Calculated properties

* NaLiMn₂O₄ (P2), ε_[001] = -2%, uniaxial: PBEsol V/N 10 Å³/atom
* InGaO₃ II: MACE-MPA-0+D3(BJ) (machine-learned potential) V/N 12 Å³/atom [experiment: volume = 11.42 Å³/atom (diffraction)]
* AlTaO₄ (P4̄m2), at 6 gigapascals: MACE-MPA-0 (machine-learned potential) V/N 10 Å³/atom [experiment: AlTaO4 (C2/m) at ambient pressure: volume = 11.73 Å³/atom (diffraction)]
* PdAuIn4Sb4 (C222): MACE-MPA-0 (machine-learned potential) V/N 26 Å³/atom
* In₂Ga₃AsN₄ (P1), ε_[001] = +2.4%, uniaxial: GFN1-xTB (tight binding) V/N 16 Å³/atom
* CsBrF (I4/mmm), (001) in-plane biaxial strain of -0.75%: PBEsol V/N 30 Å³/atom
* hcp Ru (P6₃/mmc), (112̄0) in-plane biaxial strain of -1.2%: EAM (force field) V/N 13 Å³/atom [experiment: unstrained Ru (P63/mmc): volume = 13.55 Å³/atom (diffraction)]
* Zn2SnGeO6 (R3), +3% biaxial strain in the (0001) plane: rigid-ion Morse (force field) V/N 11 Å³/atom
* BaH₂ (Pnma): optB88-vdW V/N 18 Å³/atom [experiment: volume = 18.54 Å³/atom (diffraction)]
* Co₃PdSi₄ (R3), (101̄0) in-plane biaxial strain of +2%: GFN1-xTB (tight binding) V/N 13 Å³/atom
* Ba₂PbSnO₆ (P4/mmm), ε_[100] = -0.75%, uniaxial: PBEsol V/N 15 Å³/atom
* AuTe2Cl (Cmcm), at 0.5 GPa: PBE V/N 28 Å³/atom [experiment: AuTe2Cl (Cmcm) at ambient pressure: volume = 26.16 Å³/atom (diffraction)]
* Ta3AlC2 (P63/mmc), +1% uniaxial strain along [0001]: PET-MAD-S 1.6 (machine-learned potential) V/N 13 Å³/atom [experiment: unstrained Ta3AlC2 (P63/mmc): volume = 13.18 Å³/atom (293 K, diffraction)]
* Pb₃Ge₅ (C222): LDA V/N 22 Å³/atom
* tetragonal BaO2 (I4/mmm), -0.8% biaxial strain in the (100) plane: PBEsol V/N 16 Å³/atom [experiment: unstrained BaO2 (I4/mmm): volume = 16.52 Å³/atom (diffraction)]
* CoNi2Cu2 (R3m), at 5 GPa: EAM (force field) V/N 11 Å³/atom
* AuYS₂ (P3m1): PBEsol V/N 23 Å³/atom
* wurtzite ZnO (P63mc), +1.5% biaxial strain in the (0001) plane: WC V/N 12 Å³/atom [experiment: unstrained ZnO (P63mc): volume = 11.90 Å³/atom (293 K, diffraction)]
* wurtzite ZnS, ε_[112̄0] = +1.6%, uniaxial: Stillinger-Weber (force field) V/N 20 Å³/atom [experiment: unstrained ZnS (P63mc): volume = 19.81 Å³/atom (diffraction)]
* Au₄InSn (C2), (001) in-plane biaxial strain of +1.6%: PET-MAD-S 1.6 (machine-learned potential) (remark: doubtful) V/N 21 Å³/atom
* cubic Laves phase Au₂Na, ε_[110] = -0.75%, uniaxial: PBE V/N 21 Å³/atom [experiment: unstrained Au2Na (Fd-3m): volume = 20.16 Å³/atom (diffraction)]
* Zn₄ZrP₂As₂ (P4/mmm), (001) in-plane biaxial strain of +2%: SevenNet-l3i5 (machine-learned potential) V/N 21 Å³/atom
* In₃BAs₄ (R3m): PET-OMAD-S (machine-learned potential) V/N 25 Å³/atom
* Sc₃InAlN₅ (Imm2): PBE V/N 11 Å³/atom